crystal	symmetry	case	measured	functional	remark	theoretical energy band gap [eV]
ordered Mg0.4Zn0.6Se0.2S0.8	Cm	-	-	G0W0 with spin-orbit coupling	-	3.8
ScNb3P6O24	R3	-	-	HSE06 hybrid DFT	-	4.6
V2ThSrO8	I-4m2	-	-	HSE06 hybrid DFT	-	4.6
ZrCa2O4	Pbam	-	-	HSE06 hybrid DFT	-	5.5
Zn2TeS	I-42d	-	ZnS0.5Te0.5 (alloy): band gap = 2.36 eV	HSE06 hybrid DFT	-	2.5
CuPbO2	Imma	-	-	r2SCAN meta-GGA	-	0.6
Mg6SiO8	Fm-3m	-	-	HSE06 hybrid DFT	-	6.8
In3Pt2Ba	Cmcm	-	-	r2SCAN meta-GGA	-	0.0
Sr2ReN3	Cmce	no spin	-	r2SCAN meta-GGA	-	0.0
AlB15As8P8	C2	-	-	r2SCANh	-	1.6
HfPbO3	I4/m	-	HfPbO3 (perovskite, Pbam): band gap = 3.4 eV (optical measurement)	HSE06 hybrid DFT	-	3.5
HfCu2Ca2S5	C2/m	-	-	HSE06 hybrid DFT	-	1.1
ordered Hg0.25Zn0.75Se	P-43m	-	-	r2SCAN meta-GGA	-	1.1
SnBaLi2Te4	I-42m	-	-	an optimally tuned hybrid with spin-orbit coupling	-	1.6
AlCuSiSe4	I-4	-	-	HSE06 hybrid DFT	-	2.1
YCuOSe	P4/nmm	-	optical gap = 2.58 eV (tetragonal, powder, direct, diffuse reflection)	DD-r2SCANH with spin-orbit coupling	-	2.7
BeHgSe2	I-42d	-	-	r2SCANh	-	1.9
AlCdSbTe	R3m	-	-	r2SCAN+rVV10	-	1.5
SnIn2Se	I-42d	-	-	r2SCAN+rVV10	-	0.0
ordered CuIn0.5Al0.5TeSe	C2	-	-	HSE06 hybrid DFT	-	1.3
PaIn12Sb3O28	C2/m	-	-	HSE06 hybrid DFT	-	2.3
CaCs2H4	I4/mmm	-	-	HSE06 hybrid DFT	-	4.0
Hg4MnIn2Te8	I-4m2	-	-	HSE06 hybrid DFT	-	1.2
CuTmS2	Pnma	-	-	HSE06 hybrid DFT	4f levels left out	2.6